Computed values

Formula; Space group; Functional; Volume [Å³ per atom]; experiment
Ca1 O3 Te1; No. 14; r²SCAN+rVV10; 16.4; volume 16.89 Å³/atom (diffraction)
rubidium cobalt phosphide RbCo2P2; No. 139; r²SCAN+rVV10; 18.2; -
lithium lanthanum copper oxide LiLa4CuO8; No. 65; hybrid DFT (HSE06); 12.9; volume 12.96 Å³/atom (diffraction)
Na2 O4 Te1; No. 12; DFT (r2SCAN); 12.4; Na2 O4 Te1 (Pbcn): volume 13.22 Å³/atom (diffraction)
lanthanum silver cadmium arsenide LaAgCdAs2; No. 156; r²SCAN+rVV10; 23.9; -
LaAc2Bi3Te2; I4/mmm; DFT-PBEsol; 34.7; -
lithium scandium arsenide Li3ScAs2; No. 164; DFT (r2SCAN); 16.0; -
thorium beryllium germanide ThBe2Ge2; No. 139; DFT-PBEsol; 16.1; -
praseodymium silver oxide Pr3AgO6; No. 2; DFT (r2SCAN); 15.4; -
calcium scandium osmium hydride CaScOsH6; No. 216; DFT (r2SCAN); 9.5; -
potassium copper sulfide KCu2S2; No. 84; r²SCAN+rVV10; 24.5; -
ordered BSe0.5S0.5; No. 160; DFT (r2SCAN); 15.8; -